Sn2PtS6 (P-3m1) by DFT-LDA (remark: doubtful: it includes the strain energy of another functional's geometry) -> formation energy -0.5 eV per atom
NiC2N2SeS (Cm), parallel (FM) spin order by rev-vdW-DF2 -> magnetic moment 0.3 μB per atom
Pb2SnZn2Se5 (I4mm) by PET-OMat-S (machine-learned potential) -> formation energy -0.4 eV per atom
bismuth monotelluride (Fm-3m) by r²SCAN -> volume 34 Å³ per atom; vs measured: volume = 33.85 Å³/atom (diffraction)
epsilon-oxygen (C2/m), pressurized to 6 GPa by vdW-DF2 -> volume 10 Å³ per atom
Sn3Se2Te4 (P-6m2) by vdW-DF2 (remark: doubtful: it includes the strain energy of another functional's geometry) -> formation energy 0.1 eV per atom
BaPbTi2O6 (Pmm2) by HSE -> density 7.001 g/cm³, mean distance to the nearest neighbour 2.008 Å, lattice constant a 3.913 Å, lattice constant b 5.663 Å, lattice constant c 5.740 Å, mean distance from the Pb site to its 12 nearest neighbours 2.840 Å
CoRhNi4Zn2C2 (I4/mmm) by GGA-PBEsol -> formation energy -0.1 eV per atom
HfZr2Pt4Bi4 (Aem2) by GGA-PBEsol -> volume 24 Å³ per atom
Ag2BiSbO4 (C2), using the K2BiSbO4 cell parameters by r²SCAN -> electron effective mass 0.67 electron masses
Cd3PbTe4 (Pm-3m) by MACE-MPA-0 (machine-learned potential) -> bulk modulus 41 GPa
Ti2NbMn3 (P4/mmm) by SCAN (remark: doubtful: the k-mesh, or the interpolation on it, may be too coarse) -> density of states within about 0.2 eV of the Fermi level 0.934 states/eV per atom
Ga4Al3As3Sb4 (R3m) by MACE-MPA-0 (machine-learned potential) (remark: without LO-TO splitting) -> highest zone-center phonon 331 cm⁻¹
AlGa3Te3Se (Cm) by MACE-MPA-0+D3(BJ) (machine-learned potential) (remark: without LO-TO splitting) -> highest zone-center phonon 335 cm⁻¹
MnNi5P (P4/mmm) by MACE-MPA-0 (machine-learned potential) -> lowest optical phonon at the zone centre (negative if imaginary) 134.2 cm⁻¹
Al4ZrTi2O12 (R-3), +3% uniaxial strain along [11-20] by rigid-ion Morse (force field) -> energy relative to the unstrained cell 8.016 meV/atom, uniaxial stress, positive in tension 8.706 GPa
Rb3KIn4Bi4H4 (R3m) by PET-OMAD-S (machine-learned potential) -> volume 31 Å³ per atom
ordered HfS1.5Se0.5 (Cm) by HSE06+D3(BJ) -> computed band gap 1.9 eV
Zr3TaC2N2 (R-3m), -1% biaxial strain in the (0001) plane by mTASK -> density of states within about 0.2 eV of the Fermi level 0.263 states/eV per atom
Mo2Ag2CuAl3 (P4mm) by GGA-PBEsol -> bulk modulus 155 GPa
Sn3Si4C3 (R3m) by PET-OMat-S (machine-learned potential) -> lowest optical phonon at the zone centre (negative if imaginary) 52.48 cm⁻¹
TaNbMo2 (Pmmm), -1% biaxial strain in the (010) plane by r²SCAN (remark: without LO-TO splitting) -> highest zone-center phonon 261 cm⁻¹
CV2 (P-3m1), under biaxial strain of +1% in the (11-20) plane by DFT-LDA -> density of states within about 0.2 eV of the Fermi level 0.558 states/eV per atom, mean Fermi velocity 2.058 10⁵ m/s, energy relative to the unstrained cell 3.284 meV/atom, mean in-plane stress, positive in tension 5.091 GPa
Hf2SnSSe5 (P3m1), under biaxial strain of +2% in the (0001) plane by r²SCAN+D3(BJ) -> hole mass (harmonic mean over directions) 0.708 m_e, energy relative to the unstrained cell 8.819 meV/atom, mean in-plane stress, positive in tension 2.787 GPa
AgInSiSe4 (I-4) by r²SCAN -> volume 26 Å³ per atom
Co2Pd2Ni3 (Cm) by HSE (remark: doubtful: the cell isn't fully relaxed) -> formation energy -0.2 eV per atom
FeAg3F7 (Cmmm), [100]–[001] shear strain: +1.8% by GGA-PBEsol -> magnetic moment 0.4 μB per atom
gadolinium zirconate (C2/m) by SevenNet-0+D3(BJ) (machine-learned potential) -> volume 17 Å³ per atom
Hf3NbN (Pm-3m) by r²SCAN+rVV10 -> density of states within about 0.2 eV of the Fermi level 0.508 states/eV per atom
Rh4NiMn5 (P3m1) by PET-OMat-S (machine-learned potential) -> bulk modulus 211 GPa
HgZn4SeTe4 (Cm) by GGA-PBEsol -> computed band gap 0.4 eV
Li2Ti7Nb6O30 (P3), -4.5% uniaxial strain along [1-100], other dimensions held by GGA-PBEsol -> energy relative to the unstrained cell 13.92 meV/atom, uniaxial stress, positive in tension -8.613 GPa